1T-platinum ditelluride, +1% uniaxial strain along [0001] by r2SCAN+D3(BJ) (remark: without LO-TO splitting) -> highest phonon wavenumber at q = 0 (without LO–TO splitting) 171 1/cm
La4Mn3CoSi4 (Pmm2) by MACE-MPA-0 (machine-learned potential) (remark: without LO-TO splitting) -> highest phonon wavenumber at q = 0 (without LO–TO splitting) 302 1/cm
AlTc2 (I4/mmm, tetragonal) by DFT (r2SCAN) (remark: without LO-TO splitting) -> highest phonon wavenumber at q = 0 (without LO–TO splitting) 348 1/cm
ZrGeSi2Se8 (I-4, tetragonal) by MACE-MPA-0 (machine-learned potential) (remark: without LO-TO splitting) -> highest phonon wavenumber at q = 0 (without LO–TO splitting) 279 1/cm
tungsten disulphide (P6_3/mmc, hexagonal), -2.4% biaxial strain in the (0001) plane by PBE+D3(BJ) (remark: without LO-TO splitting) -> highest phonon wavenumber at q = 0 (without LO–TO splitting) 448 1/cm; vs experiment: WS2 (P63/mmc): highest zone-centre phonon 438 cm⁻¹ (at 300 K, by infrared reflectance, on a pressed pellet)
CuYOS (Pmm2, orthorhombic), +2.4% biaxial strain in the (001) plane by DFT (PBE) (remark: without LO-TO splitting) -> highest phonon wavenumber at q = 0 (without LO–TO splitting) 397 1/cm
Rh3Mo7 (P3m1, trigonal) by PET-OMat-S (machine-learned potential) (remark: without LO-TO splitting) -> highest phonon wavenumber at q = 0 (without LO–TO splitting) 251 1/cm
rubidium tantalate (Amm2, orthorhombic) by SevenNet-l3i5 (machine-learned potential) (remark: without LO-TO splitting) -> highest phonon wavenumber at q = 0 (without LO–TO splitting) 543 1/cm
ScB2AlN4 (P-42m, tetragonal) by SevenNet-l3i5+D3(BJ) (machine-learned potential) (remark: without LO-TO splitting) -> highest phonon wavenumber at q = 0 (without LO–TO splitting) 858 1/cm
PbTiO3 (P4mm), +2.4% biaxial strain in the (001) plane by DFT (LDA) (remark: without LO-TO splitting) -> highest phonon wavenumber at q = 0 (without LO–TO splitting) 588 1/cm; vs experiment: unstrained PbTiO3 (tetragonal, P4mm): highest zone-centre phonon 794 cm⁻¹ (single crystal, A1(LO3) mode, Raman)
AlGa4InP6 (R3, rhombohedral) by r2SCAN+D3(BJ) (remark: without LO-TO splitting) -> highest phonon wavenumber at q = 0 (without LO–TO splitting) 449 1/cm
InAlPSb (R3m), +1% biaxial strain in the (0001) plane by DFT (PBEsol) (remark: without LO-TO splitting) -> highest phonon wavenumber at q = 0 (without LO–TO splitting) 408 1/cm
Co9Mg5P7 (P-6, hexagonal) by PET-OMat-S (machine-learned potential) (remark: without LO-TO splitting) -> highest phonon wavenumber at q = 0 (without LO–TO splitting) 429 1/cm
6R-PbI2 (R-3m) by DFT (LDA) (remark: without LO-TO splitting) -> highest phonon wavenumber at q = 0 (without LO–TO splitting) 117 1/cm; vs experiment: PbI2 (P-3m1): highest zone-centre phonon 93.97 cm⁻¹ (film, Raman spectroscopy)
TaW6 (Fmmm) by SevenNet-l3i5 (machine-learned potential) (remark: without LO-TO splitting) -> highest phonon wavenumber at q = 0 (without LO–TO splitting) 191 1/cm
MgZnO2 (R3m), +1% biaxial strain in the (0001) plane by rigid-ion Morse (force field) (remark: without LO-TO splitting) -> highest phonon wavenumber at q = 0 (without LO–TO splitting) 639 1/cm
TiO2 (Pnma) by DFT (PBEsol) (remark: without LO-TO splitting) -> highest phonon wavenumber at q = 0 (without LO–TO splitting) 1006 1/cm; vs experiment: TiO2 (rutile, P42/mnm): highest zone-centre phonon 826 cm⁻¹ (Raman)
GaInN2 (P-4m2, tetragonal), -1% biaxial strain in the (001) plane by SevenNet-0 (machine-learned potential) (remark: without LO-TO splitting) -> highest phonon wavenumber at q = 0 (without LO–TO splitting) 598 1/cm
CuInSe2 (P-4m2), at 1.5 GPa by PET-MAD-S 1.6 (machine-learned potential) (remark: without LO-TO splitting) -> highest phonon wavenumber at q = 0 (without LO–TO splitting) 212 1/cm; vs experiment: CuInSe2 (I-42d) at ambient pressure: highest zone-centre phonon 212 cm⁻¹ (unpolarised far-infrared reflectivity)
GaIn4NSb4 (Cm, monoclinic) by MACE-MPA-0 (machine-learned potential) (remark: without LO-TO splitting) -> highest phonon wavenumber at q = 0 (without LO–TO splitting) 474 1/cm
Sn2CaBaO6 (Pm, monoclinic) by rigid-ion Morse (force field) (remark: doubtful; without LO-TO splitting) -> highest phonon wavenumber at q = 0 (without LO–TO splitting) 798 1/cm
rocksalt lithium iodide by DFT (PBEsol) (remark: without LO-TO splitting) -> highest phonon wavenumber at q = 0 (without LO–TO splitting) 159 1/cm; vs experiment: LiI (Fm-3m): highest zone-centre phonon 144 cm⁻¹ (film, far-infrared transmission)
HgCdSSe (P3m1, trigonal) by DFT (PBE) (remark: without LO-TO splitting) -> highest phonon wavenumber at q = 0 (without LO–TO splitting) 232 1/cm
ZnSmSi (P4/nmm, tetragonal) by MACE-MPA-0 (machine-learned potential) (remark: without LO-TO splitting) -> highest phonon wavenumber at q = 0 (without LO–TO splitting) 274 1/cm